{"formula": "magnesium aluminium oxide spinel", "sg": "Fd-3m, #227", "measured": "refractive index 1.72 (spinel, visible light)", "xc": "HSE06+BSE", "refractive index at 589 nm with excitons": 1.809}
{"formula": "purple plague (AuAl2)", "sg": "Fm-3m", "case": "+2% uniaxial strain along [110]", "measured": "unstrained AuAl2 (Fm-3m): volume 18.00 Å³/atom (diffraction)", "xc": "MACE-MPA-0 (machine-learned potential)", "volume [Å³/atom]": 19}
{"formula": "HfPdAgAl", "sg": "F-43m, #216", "xc": "MS-PBEl", "density of states within about 0.2 eV of the Fermi level [states/eV per atom]": 0.390, "mean Fermi velocity [10⁵ m/s]": 5.409}
{"formula": "Nb3CAs", "sg": "Cmcm, #63", "xc": "DFT-LDA", "density of states within about 0.2 eV of the Fermi level [states/eV per atom]": 0.561}
{"formula": "Bi2SSeTe", "sg": "Pm, #6", "xc": "r2SCAN+D3(BJ)", "volume [Å³/atom]": 30}
{"formula": "Sr2CuSb2O8", "sg": "C2/m, #12", "case": "cell parameters taken from Sr2CuP2O8", "xc": "DFT-LDA", "magnetic moment [μB/atom]": 0.0}
{"formula": "TiSnPt2S8", "sg": "C2/m, #12", "case": "+1.6% uniaxial deformation along [001], cell otherwise fixed", "xc": "DFT (PBEsol)", "energy relative to the unstrained cell [meV/atom]": 1.147, "uniaxial stress, positive in tension [GPa]": 1.258}
{"formula": "Pb3ZrTi2O9", "sg": "Pm, #6", "case": "uniaxial [001] strain of +2.4%", "xc": "DFT (PBEsol)", "hole mass (harmonic mean over directions) [m_e]": 0.521, "energy relative to the unstrained cell [meV/atom]": 2.632, "uniaxial stress, positive in tension [GPa]": 1.740}
{"formula": "InLuGe2O7", "sg": "C2/m, #12", "xc": "BEEF-vdW", "onset of strong absorption (10 per μm) [eV]": 4.072, "reflectance at 589 nm [%]": 10.95, "refractive index at 589 nm": 1.989, "extinction coefficient at 589 nm": 0.000, "refractive index at 193 nm": 2.076, "extinction coefficient at 193 nm": 0.609}
{"formula": "C6H14As4O4Te2", "sg": "P-1, #2", "xc": "r2SCAN+D3(BJ)", "volume [Å³/atom]": 15}
{"formula": "C6H6AlIO2", "sg": "P-1, #2", "case": "0.5 GPa", "xc": "r2SCAN+D3(BJ)", "remark": "doubtful", "hole mass (harmonic mean over directions) [m_e]": 2.373}
{"formula": "manganese perrhenate", "sg": "P-3m1, #164", "case": "+1.5% (0001) biaxial strain", "xc": "PBEsol+DMFT", "remark": "not the ground state", "largest lasting moment of a d shell in the paramagnet [μB]": 4.763, "largest instantaneous moment of a d shell [μB]": 4.788}
{"formula": "Sc4RhAg3", "sg": "P4/mmm", "xc": "PET-OMAD-S (machine-learned potential)", "formation energy [eV/atom]": -0.5}
{"formula": "YScZnIn", "sg": "P-43m, #215", "xc": "r2SCAN+SOC", "density of states within about 0.4 eV of the Fermi level [states/eV per atom]": 0.607}
{"formula": "BaAgLiSe2", "sg": "Cmme, #67", "xc": "DFT (PBEsol)", "elastic Debye temperature [K]": 217.5}
{"formula": "BaAgSb", "sg": "P-6m2, #187", "measured": "BaAgSb (P63/mmc): volume 30.99 Å³/atom (diffraction)", "xc": "PET-MAD-S 1.6 (machine-learned potential)", "volume [Å³/atom]": 32}
{"formula": "W2NiPt", "sg": "I4/mmm, #139", "xc": "r2SCAN meta-GGA", "density [g/cm³]": 18.01, "mean distance to the nearest neighbour [Å]": 2.660, "lattice constant a [Å]": 7.562, "lattice constant c [Å]": 8.016}
{"formula": "CsTiI3", "sg": "P63/mmc, #194", "xc": "MACE-MPA-0 (machine-learned potential)", "volume [Å³/atom]": 41}
{"formula": "HfTiVN4", "sg": "Cmc21, #36", "xc": "DFT-LDA", "remark": "doubtful: it includes the strain energy of another functional's geometry", "formation energy [eV/atom]": -1.7}
{"formula": "Rh2CoPtAl4", "sg": "R-3m, #166", "xc": "rev-vdW-DF2", "magnetic moment [μB/atom]": 0.1}
{"formula": "Zr4NiPdGe2Si2", "sg": "Cm, #8", "xc": "PET-OMat-S (machine-learned potential)", "remark": "without LO-TO splitting", "highest zone-center phonon [cm-1]": 386}
{"formula": "SnGe3Se3Te", "sg": "Amm2", "case": "-1% biaxial strain in the (100) plane", "xc": "r2SCAN meta-GGA", "volume [Å³/atom]": 25}
{"formula": "Ag2Sn5", "sg": "C2/m, #12", "xc": "WC", "density of states within about 0.2 eV of the Fermi level [states/eV per atom]": 0.437}
{"formula": "Y3AgPd2Si2Ge", "sg": "Amm2, #38", "case": "+3% uniaxial deformation along [100], cell otherwise fixed", "xc": "SevenNet-0 (machine-learned potential)", "energy relative to the unstrained cell [meV/atom]": 8.123, "uniaxial stress, positive in tension [GPa]": 4.308}
{"formula": "AuZnAs", "sg": "F-43m, #216", "xc": "AM05", "calculated band gap [eV]": 0.0}
{"formula": "Mn3Ir13", "sg": "Amm2", "xc": "r2SCAN meta-GGA", "remark": "not the ground state", "density of states within about 0.4 eV of the Fermi level [states/eV per atom]": 0.873, "spin polarisation near the Fermi level [%]": 13.98, "shear modulus (Hill average) [GPa]": 183.7, "Young's modulus (Hill average) [GPa]": 457.0, "largest spin moment on one atom [μB]": 3.600, "Poisson's ratio (Hill average)": 0.244}
{"formula": "C8H7BrO2", "sg": "P-1, #2", "case": "6 GPa", "measured": "C8H7BrO2 (P-1) at ambient pressure: volume 10.70 Å³/atom (173 K, diffraction)", "xc": "PET-OMat-S+D3(BJ) (machine-learned potential)", "volume [Å³/atom]": 8}
{"formula": "MgHg2S3", "sg": "Cc, #9", "case": "uniaxial [010] strain of +1.2%", "xc": "MACE-MPA-0 (machine-learned potential)", "volume [Å³/atom]": 26}
{"formula": "LiMgAl4", "sg": "F-43m, #216", "xc": "r2SCAN meta-GGA", "remark": "doubtful", "density of states within about 0.2 eV of the Fermi level [states/eV per atom]": 0.550}
{"formula": "Ta5WCr4", "sg": "P4/mmm, #123", "xc": "MACE-MPA-0 (machine-learned potential)", "formation energy [eV/atom]": 0.0}
{"formula": "CaPt4Ag", "sg": "F-43m, #216", "xc": "PET-OMat-S (machine-learned potential)", "lowest optical phonon at the zone centre (negative if imaginary) [cm⁻¹]": 45.44}
{"formula": "Cu2B2S3Se", "sg": "P1, #1", "xc": "PET-OMAD-S (machine-learned potential)", "transverse speed of sound in a polycrystal [km/s]": 3.598, "elastic Debye temperature [K]": 490.4}